Calculated properties

Co4NiPtGa6 intermetallic (I4/mmm, #139)
functional: HSE06
mean atomic volume: 12.1 A^3/atom

SrB2PtO6 (R-3, #148), P = 6 GPa
functional: r2SCAN
mean atomic volume: 11.0 A^3/atom

BaAg2 (P6/mmm)
functional: HSEsol
mean atomic volume: 29.2 A^3/atom
experiment: BaAg2 (Imma): volume = 28.16 Å³/atom (diffraction)

calcium aluminum sulfide CaAl2S4 (Cccm, #66)
functional: PET-OMAD-S (machine-learned potential)
mean atomic volume: 21.2 A^3/atom

barium molybdenum oxide BaMo2O4 (Cmcm, #63)
functional: HSE06
mean atomic volume: 12.3 A^3/atom

In3Ga3P4Sb2 (P3m1, #156)
functional: r2SCAN
mean atomic volume: 25.8 A^3/atom

HfSnS4 (C2/c)
functional: rVV10
mean atomic volume: 23.5 A^3/atom

MgNbPt2 (Cmmm)
functional: PBEsol
mean atomic volume: 15.6 A^3/atom

β-Nb2C
functional: MS1
mean atomic volume: 13.9 A^3/atom

magnesium zinc sulfide Mg2ZnS3 (Cc, #9)
functional: HSE06
mean atomic volume: 21.8 A^3/atom

cesium neodymium sulfide CsNdS2 (P63/mmc, #194), P = 1 GPa
functional: SOGGA
mean atomic volume: 28.5 A^3/atom

lead tin sulfide Pb3SnS4 (R-3m, #166)
functional: PBEsol
mean atomic volume: 25.2 A^3/atom

scandium indium nitride Sc2InN3 (P-3m1, #164), P = 8 GPa
functional: mBEEF
mean atomic volume: 11.5 A^3/atom

NbVMoO8 (Cm)
functional: mBEEF
mean atomic volume: 13.7 A^3/atom

CdSn3Se4 (P4/mmm)
functional: HSE06
mean atomic volume: 26.2 A^3/atom

ZrTi2Ag intermetallic (P4/mmm, #123)
functional: vdW-DF-C09
mean atomic volume: 18.0 A^3/atom

GeSb2Se2Te2 (R-3m, #166), ε_biax = -2% in the (10-10) plane
functional: LDA
mean atomic volume: 25.6 A^3/atom

NbTi2Ru intermetallic (P4/mmm, #123)
functional: r²SCAN+rVV10
mean atomic volume: 15.9 A^3/atom

indium oxide In2O3 (P63/mmc, #194)
functional: TPSS
mean atomic volume: 13.8 A^3/atom
experiment: In2O3 (R-3c): volume = 12.61 Å³/atom (diffraction)

PbCd4Te2Se3 (Cm, #8)
functional: r2SCAN
mean atomic volume: 32.7 A^3/atom

AcSBr (P4/nmm, #129), +1.2% [001] uniaxial strain
functional: PBEsol
mean atomic volume: 30.9 A^3/atom

ordered MoSe1.25Te0.75 (P3m1, #156)
functional: rVV10
mean atomic volume: 23.2 A^3/atom

AgSbS (C2/m), at 6 GPa
functional: HSEsol
mean atomic volume: 20.7 A^3/atom

Cu4SnSiS6 (Cm, #8)
functional: MS0
mean atomic volume: 18.7 A^3/atom

MgGeP2 (I-42d), -1% biaxial strain in the (100) plane
functional: HSE06
mean atomic volume: 21.8 A^3/atom

cadmium telluride CdTe, +0.5% [111] uniaxial strain
functional: rMS-RPBEl
mean atomic volume: 35.9 A^3/atom
experiment: unstrained CdTe (F-43m): volume = 34.01 Å³/atom (diffraction)

CuAu2AsS4 (I-42m, #121)
functional: HSE06
mean atomic volume: 20.9 A^3/atom

Ba2CuAgN (P4/mmm)
functional: optB88-vdW
mean atomic volume: 24.8 A^3/atom

Ba3ZnN2O (P4/mmm, #123)
functional: PET-OMAD-S (machine-learned potential)
mean atomic volume: 21.6 A^3/atom

LiIBr2 (P63/mmc, #194), +1% [1-100] uniaxial strain
functional: MACE-MPA-0 (machine-learned potential)
mean atomic volume: 31.1 A^3/atom

Ga2AlPTe3 (Cm, #8)
functional: r²SCAN+SOC
mean atomic volume: 28.0 A^3/atom

molybdenum silicide MoSi2 (P4/mmm, #123)
functional: LDA
mean atomic volume: 15.5 A^3/atom
experiment: MoSi2 (I4/mmm): volume = 13.42 Å³/atom (diffraction)